Q: What does r²SCAN give for ScNiGa [Imma]?
A: The lattice parameter a is 5.083 Å, the lattice constant b is 5.133 Å, the c lattice constant is 6.910 Å, the crystal density is 6.388 g/cm³, the average nearest-neighbor distance is 2.612 Å and the mean interatomic distance between gallium and its 6 nearest neighbouring atoms is 2.521 Å.

Task: estimate the r2SCAN+D3(BJ) result for a vanadium substitutional on W (site 2 of 3) in ReW3S2Se6 [Pm] (1 in 6).
Answer: lattice parameter a 5.646 Å, lattice constant b 3.269 Å, c lattice constant 12.58 Å, average distance from the dopant site to its 6 nearest neighbors 2.426 Å and volume change per atom -2.096 %

Task: estimate the r²SCAN result for Sc4RuPd2Zn [C2/m].
Answer: lattice parameter a 8.009 Å, lattice constant b 4.623 Å, c lattice constant 8.063 Å, crystal density 6.596 g/cm³, average nearest-neighbor distance 2.779 Å and mean interatomic distance between ruthenium and its 8 nearest neighbouring atoms 2.795 Å

Q: What does r²SCAN give for As substituting for Te (next to 2 Cd and 2 Mg) in Mg3CdTe4 [P-4m2] (1 in 16)?
A: The lattice parameter a is 4.541 Å, the c lattice constant is 13.07 Å, the average distance from the dopant site to its 4 nearest neighbors is 2.615 Å and the volume change per atom is -1.359 %.

Q: What does r²SCAN give for a Mo substitutional on Zn in wurtzite ZnTe [P6_3mc] (1 in 18) (remark: doubtful: a missing or small moment may come from starting with too little spin, or none)?
A: The lattice parameter a is 4.318 Å, the c lattice constant is 7.109 Å, the average distance from the dopant site to its 4 nearest neighbors is 2.656 Å and the volume change per atom is 0.371 %.

Q: What does r²SCAN give for FeZr10Sb5 [C2]?
A: The lattice parameter a is 12.48 Å, the lattice constant b is 11.16 Å and the c lattice constant is 5.571 Å.

Q: What does r²SCAN give for AuBa2N2 [C2/c]?
A: The lattice parameter a is 15.84 Å, the lattice constant b is 4.346 Å, the c lattice constant is 7.357 Å, the crystal density is 6.692 g/cm³, the average nearest-neighbor distance is 2.221 Å and the β angle of the conventional unit cell is 101.6 °.

Task: estimate the r²SCAN result for Ti3Ta2C4 [C2/m].
Answer: lattice parameter a 10.21 Å, lattice constant b 3.107 Å and c lattice constant 7.528 Å

Task: estimate the r²SCAN result for MgGaAs [C2].
Answer: lattice parameter a 7.862 Å, lattice constant b 4.545 Å, c lattice constant 7.938 Å, crystal density 4.173 g/cm³, average nearest-neighbor distance 2.559 Å and β angle of the conventional unit cell 108.5 °

Task: estimate the GGA-PBEsol result for NiMoP [Pnma].
Answer: lattice parameter a 5.727 Å, lattice constant b 3.622 Å and c lattice constant 6.940 Å

Q: What does GGA-PBEsol give for Al2TbSi2 [P-3m1]?
A: The lattice parameter a is 4.155 Å, the c lattice constant is 6.553 Å, the crystal density is 4.559 g/cm³, the average nearest-neighbor distance is 2.577 Å and the minimum nearest-neighbour distance is 2.490 Å.
Experimentally, Al2TbSi2 (P-3m1) has a = 4.184, c = 6.596 Å (diffraction).

Q: What does r²SCAN give for a Cu substitutional on Au (5-fold site) in Ga4AgAu3Sr2 [C222] (1 in 9)?
A: The lattice parameter a is 6.279 Å, the lattice constant b is 6.315 Å, the c lattice constant is 10.66 Å, the average distance from the dopant site to its 5 nearest neighbors is 2.480 Å and the volume change per atom is -1.194 %.